Computed values

Q: What does hybrid DFT (HSE06) give for an atomically thin sheet of Sc2SeTe2 (uniaxially strained in-plane by +2.4%, normal to a shortest lattice vector, remaining dimensions unchanged)?
A: The ionization potential is 5.7 eV.

Task: estimate the DFT (PBE) result for monoclinic PbCd2S3 (space group Cc) (Cc configuration).
Answer: calculated band gap 1.9 eV

Q: What does DFT (PBE) give for TiSiO4 (space group P63mc)?
A: The calculated smallest direct gap is 4.139 eV.

Task: estimate the GFN1-xTB (tight binding) result for Ag7Cd (space group Cmmm) (-1% biaxial strain in the (010) plane).
Answer: energy relative to the unstrained cell 0.862 meV/atom and mean in-plane stress, positive in tension -0.889 GPa

Q: What does DFT (r2SCAN) give for beta-Fe2PO5 (space group I41/amd)?
A: The volume is 11 Å³ per atom.
When it is measured, the volume is 11.13 Å³/atom (17 K, diffraction).

Q: What does HSE06@PBE give for Hf3ZrS8 (space group P2/m)?
A: The calculated smallest direct gap is 1.860 eV.

Task: estimate the DFT-LDA result for trigonal InAlAsBi (space group P3m1).
Answer: density of states within about 0.2 eV of the Fermi level 0.133 states/eV per atom, shear modulus (Hill average) 20.86 GPa, Young's modulus (Hill average) 54.94 GPa, elastic constant C11 75.94 GPa, elastic constant C12 39.17 GPa and elastic constant C13 29.91 GPa

Q: What does PET-OMat-S (machine-learned potential) give for tetragonal CoRh4Al5 (space group P4/m)?
A: The elastic constant C44 is 110.5 GPa, the Poisson's ratio (Hill average) is 0.285, the longitudinal speed of sound in a polycrystal is 6.365 km/s, the transverse speed of sound in a polycrystal is 3.490 km/s and the elastic Debye temperature is 490.8 K.